DFT-PBEsol gives YAlCO (R-3m) a me* of 0.37 m0.
hybrid DFT (HSE06) gives V2MnBaK2O8 (#164) a calculated E_gap of 4.3 eV.
hybrid DFT (HSE06) gives CdZnSr4O6 (#12) a lattice parameter a of 5.350 Å, a b of 13.36 Å, a unit cell dimension c of 5.345 Å, a crystallographic density Dx of 5.494 g/cm³, a mean NN distance of 2.202 Å and a conventional unit cell angle β of 98.93 °.
DFT (r2SCAN) gives CaK2Cl4 (#139) a me* of 0.47 m0.
DFT (r2SCAN) predicts that Mn3Pd5 (P4/mmm) (spins alternating (110) planes) has a volume of 15 Å³/atom.
hybrid DFT (HSE06) predicts that VMo2HfN4 (#8) has a calculated E_gap of 0.0 eV.
DFT (LDA) gives MgAuF5 (P-1) (remark: doubtful: it includes the strain energy of another functional's geometry) a ΔHf of -2.2 eV per atom.
DFT (r2SCAN) gives BiNbO4 (bismuth orthoniobate) (#36) (-0.75% biaxial strain in the (001) plane) a calculated minimum direct band gap of 3.157 eV. In experiments on BiNbO4 (P-1), the optical gap is 3.36 eV (at an unstated temperature, by diffuse reflectance, on a polycrystal).
DFT (r2SCAN) gives Cd3STe2 (#44) (on the lattice of Hg3STe2) a me* of 0.10 m0.
HISS predicts that LaGe (lanthanum monogermanide) (#63) has an isotropic aggregate VS of 2.728 km/s and a Debye temperature (elastic) of 300.2 K.
hybrid DFT (HSE06) gives CoPO (#198) a calculated minimum direct band gap of 3.264 eV.
PET-MAD-S 1.6 (machine-learned potential) gives L12 titanium trialuminide (#221) (-1% uniaxial strain along [110]) (remark: without LO-TO splitting) a maximum zone-center phonon frequency (no LO-TO splitting) of 370 cm-1.
hybrid DFT (HSE06) predicts that AuNi2Pd4Co (#99) has a DOS within ~0.2 eV of EF of 0.377 states/eV per atom, a spin polarisation in the vicinity of the Fermi level of -47.83 % and a highest spin moment of any atom of 2.442 Bohr magnetons.
GW (G₀W₀@r2SCAN) gives GeAs2Te4 (#166) (remark: doubtful) a calculated E_gap of 0.2 eV.
LAK gives GaGeBi2 (#225) a volume of 28 Å³/atom.
DFT (r2SCAN) gives Sn2TiSc3N2 (#156) (-0.8% biaxial strain in the (0001) plane) an out-of-plane strain ε⊥ for the (0001) orientation of 0.386 %.